Computed values

formula & space group & theory & remark & calculated band gap [eV] & expt. \\
\hline
LuTlTe2 & R-3m & DD-r²SCANH with spin-orbit coupling & - & 1.05 & - \\
TaKN2 & P2_12_12_1 & HSE06 & - & 3.46 & TaKN2 (Pbca): band gap 2.5 eV (powder, diffuse reflectance) \\
SrBF5 & P2_1 & HSE06 & - & 9.31 & - \\
LuPbO2F & Pnma & HSE06 & - & 3.76 & - \\
MnNiI2 & P-4m2 & HSE06 & - & 1.65 & - \\
Zn2Mn2RbAs3 & Pmna & r²SCAN+rVV10 & - & 0.82 & - \\
Mo2Cs3Br9 & P-3m1 & r²SCAN+rVV10 & - & 1.92 & - \\
PbSO3 & Pnma & HSE06 & - & 5.04 & - \\
FeAsO4 & I4_1md & HSE06 & - & 2.09 & - \\
Ti3SbH2 & P42/mmc & r²SCAN & - & 0.00 & - \\
Y2O2Se & P-3m1 & r²SCANh & - & 3.17 & - \\
Bi2DyO4Cl & P4/mmm & HSE06 & 4f levels left out & 2.37 & - \\
Li3B2O4F & C2/c & HSE06 & - & 7.99 & - \\
AlLi2NaP2 & I-42d & r²SCANh & - & 2.50 & - \\
Cu4Sc3Si2B2 & Immm & r²SCAN & - & 0.00 & - \\
SiHF3 & P2_1/c & HSE06 & - & 10.04 & - \\
Ga2CuLiTe4 & I-42m & HSE06 & - & 1.04 & - \\
Mg3IBr5 & P31m & HSE06 & - & 5.29 & - \\
NdCsS2 & P6_3/mmc & HSE06 & 4f levels left out & 3.00 & - \\
UMnPO & P4/nmm & r²SCAN+rVV10 & - & 0.00 & - \\
CuLi5O3 & C2/m & HSE06 & - & 3.17 & - \\
BiPbCs & Pc & r²SCAN & - & 0.98 & - \\
SnZr2S6 & P-3m1 & r²SCAN+rVV10 & - & 1.20 & - \\
Zn3Mg3N4 & Pa-3 & HSE06 & - & 1.97 & - \\